Computed values

| Formula | Space group | Case | experiment | Method | Remark | Result |
|---|---|---|---|---|---|---|
| Sn₄S₅Se₃ | - | 2D sheet, in-plane strain: +4.8%, biaxial | - | PW91 | doubtful | IP 6.56 eV |
| tetragonal PbTiO₃ | - | - | volume = 12.67 Å³/atom (158 K, diffraction) | PBE | doubtful: it relaxed to a cell whose proportions differ from the given one's by over 8% | mean atomic volume 14.1 Å³ per atom |
| wurtzite BeS | P6₃mc | - | BeS (zincblende, F-43m): formation enthalpy = -56 kcal/mol, or -1.21 eV/atom (298.15 K, solution calorimetry) | PBE | - | heat of formation -1.05 eV atom⁻¹ |
| Ge2BiSb3Te8 | R3m | +0.75% biaxial strain in the (0001) plane | - | rev-vdW-DF2 | - | cell parameter a 4.333 Å; c lattice constant 81.97 Å; crystallographic density Dx 6.505 g cm⁻³; average nearest-neighbor distance ⟨dNN⟩ 3.015 Å; min. Te–1NN distance 2.867 Å; longest Te bond length in the first coordination shell 3.273 Å |
| RuMnO₄ | C2/m | - | - | PBE+U | - | cell parameter a 10.42 Å; b 9.582 Å; c lattice constant 7.134 Å; β angle of the conventional unit cell 104.5 degrees |
| Si5Ge3 | P-43m | - | - | Tersoff (force field) | - | mean atomic volume 21.0 Å³ per atom |
| Sn2Ge3Se3Te2 | R3m | - | - | PET-OMAD-S (machine-learned potential) | - | softest optical mode frequency at q = 0 (negative if unstable) 37.06 cm^-1 |
| wurtzite AlP | - | - | AlP (cubic, F-43m): density = 2.4 g/cm³ (300 K) | PBE | - | crystallographic density Dx 2.304 g cm⁻³; average nearest-neighbor distance ⟨dNN⟩ 2.382 Å; cell parameter a 3.888 Å; c lattice constant 6.382 Å; average distance from the Al site to its 4 nearest neighbors 2.385 Å |